Calculated properties

Formula & Symmetry & Case & Theory & Result & expt. \\
\hline
MgZn5O6 & R3 & at 6 GPa & HSE06@PBE & calculated direct band gap 2.997 eV & - \\
AuTlTe$_2$ & I$\bar{4}$m2 & (001) in-plane biaxial strain of -2.25% & DFT-PBEsol & relative change in the (001) interplanar spacing 2.733 % & - \\
2H-WSe$_2$ & - & P = 1.5 GPa & PBE+D3(BJ) & mean atomic volume 19 Å³/atom & WSe2 (P63/mmc) at ambient pressure: volume = 20.15 Å³/atom (diffraction) \\
In$_2$GaAlSe$_6$ & R3 & - & DFT-PBE & ρ 5.519 g cm⁻³; avg. NN distance r$_{NN}$ 2.581 angstrom; lattice constant a 6.772 angstrom; cell length c 18.19 angstrom; mean bond length between the Se site and its 4 nearest neighbours 2.716 angstrom & - \\
WGeSiO$_6$ & P2 & uniaxial [001] strain of +3% & DFT-PBE & mean atomic volume 17 Å³/atom & - \\
MnSi$_2$ & I4/mcm & - & DFT (LDA) & formation enthalpy -0.3 eV/atom & - \\
Ba$_3$Ti$_2$SnO$_9$ & Cmmm & uniaxial [100] strain of +1.2% & DFT-r2SCAN & E(ε) − E(0) 1.651 meV per atom; uniaxial stress σ (positive in tension) 3.319 GPa & - \\
CdCl2 & Pnnm & on the lattice of CaCl2 & DFT-PBEsol & elastic-constant Debye temperature T$_D$ 166.6 K & - \\
Sn & Fm-3m & - & GFN1-xTB (tight binding) & mean atomic volume 20 Å³/atom & Sn (I41/amd): volume = 27.06 Å³/atom (298 K, diffraction) \\
Lu2TaNbO8 & P2 & - & DFT (LDA) & calculated direct band gap 3.639 eV & - \\
GeBiSbTe4 & P2 & +2.4% biaxial strain in the (001) plane & DFT (LDA) & mean atomic volume 32 Å³/atom & - \\
MoVS4 & P-6m2 & at 0.5 GPa & rev-vdW-DF2 & change in cell volume -1.111 % & - \\